First-principles data

## Fe2PtNi (I4/mmm)
MACE-MPA-0 (machine-learned potential) results
bulk modulus: 186 GPa

## wurtzite mercury sulfide
PET-MAD-S 1.6 (machine-learned potential) results
bulk modulus: 54 GPa
observed: HgS (P3221): bulk modulus 19.4 GPa (powder, high-pressure X-ray diffraction to 20 GPa)

## AlIn3PSb3 (R3m)
DFT (PBEsol) results
bulk modulus: 49 GPa

## rock-salt titanium nitride
DFT (PBEsol) results
bulk modulus: 301 GPa
observed: bulk modulus 318 GPa (rock-salt)

## rock-salt niobium carbide
DFT (PBE) results
bulk modulus: 303 GPa
observed: bulk modulus 296 GPa

## PdSi (palladium monosilicide) (P2_13)
PET-OMAD-S (machine-learned potential) results
bulk modulus: 170 GPa

## LiAgSe (F-43m), using the LiAgS cell parameters
MACE-MPA-0 (machine-learned potential) results
bulk modulus: 77 GPa

## Al3Fe (Pm-3m)
PBE+SOC results
remark: doubtful
bulk modulus: 129 GPa

## Pb3S2Se (P-3m1)
r2SCAN meta-GGA results
bulk modulus: 56 GPa

## La5YO9 (R3)
MACE-MPA-0 (machine-learned potential) results
bulk modulus: 110 GPa

## fcc chromium dihydride
DFT-LDA results
remark: not the ground state; doubtful
bulk modulus: 226 GPa

## Fe (Fm-3m)
DFT-LDA results
remark: doubtful
bulk modulus: 344 GPa
observed: Fe (Im-3m): bulk modulus 160 GPa (approximate)

## hcp potassium (P6_3/mmc)
DFT (PBEsol) results
bulk modulus: 4 GPa
observed: K (bcc, Im-3m): bulk modulus 3.2 GPa (298 K)

## Sc6GaN7 (Immm)
SevenNet-l3i5 (machine-learned potential) results
bulk modulus: 199 GPa

## ScSb (scandium antimonide) (Fm-3m), using the ScBi cell parameters
PET-OMat-S (machine-learned potential) results
bulk modulus: 50 GPa
observed: ScSb (Fm-3m): bulk modulus 58 GPa (powder, synchrotron X-ray diffraction under pressure)

## Cu3Sn (P6_3/mmc)
r2SCAN+D3(BJ) results
bulk modulus: 135 GPa
observed: Cu3Sn (Pmmn): bulk modulus 113.8 GPa (ultrasonic pulse-echo)

## GaAl2BN4 (P3m1)
PET-OMAD-S (machine-learned potential) results
bulk modulus: 213 GPa

## chalcopyrite ZnSnAs2 (I-42d)
r2SCAN meta-GGA results
bulk modulus: 63 GPa

## BaPbRu2O6 (Imm2)
SevenNet-0 (machine-learned potential) results
bulk modulus: 133 GPa

## Cu2O (Pn-3m)
PBE+D3(BJ) results
bulk modulus: 116 GPa
observed: bulk modulus 114.4 GPa (cubic cuprite-type)

## bcc niobium
CHGNet 0.3.0 (machine-learned potential) results
bulk modulus: 132 GPa
observed: bulk modulus 168 GPa (bcc)

## CuAu-ordered Ga2AsSb (P-4m2)
DFT (PBEsol) results
bulk modulus: 58 GPa

## In3PAsSb (P3m1)
PET-OMat-S (machine-learned potential) results
bulk modulus: 45 GPa

## WMoS2Te2 (P-6m2)
PET-OMAD-S+D3(BJ) (machine-learned potential) results
bulk modulus: 78 GPa

## W (tungsten) (Im-3m)
DFT (PBE) results
bulk modulus: 313 GPa
observed: bulk modulus 312 GPa

## Fe3CoPdNi (P4mm)
EAM (force field) results
remark: doubtful: it relaxed to a cell whose proportions differ from the given one's by over 8%
bulk modulus: 164 GPa

## RuNbS4 (P-6m2)
rVV10 results
bulk modulus: 56 GPa

## Ba2TiNbO6 (P4/mmm)
DFT (PBEsol) results
bulk modulus: 180 GPa

## CdZn3O4 (P-4m2)
MACE-MPA-0 (machine-learned potential) results
bulk modulus: 115 GPa

## Al4NP3 (R3m), using the Ga4NP3 cell parameters
GFN1-xTB (tight binding) results
bulk modulus: 58 GPa

## InGaAlN3 (Cm)
PET-OMat-S (machine-learned potential) results
bulk modulus: 154 GPa

## Sc2InGaO6 (R3)
MACE-MPA-0 (machine-learned potential) results
bulk modulus: 166 GPa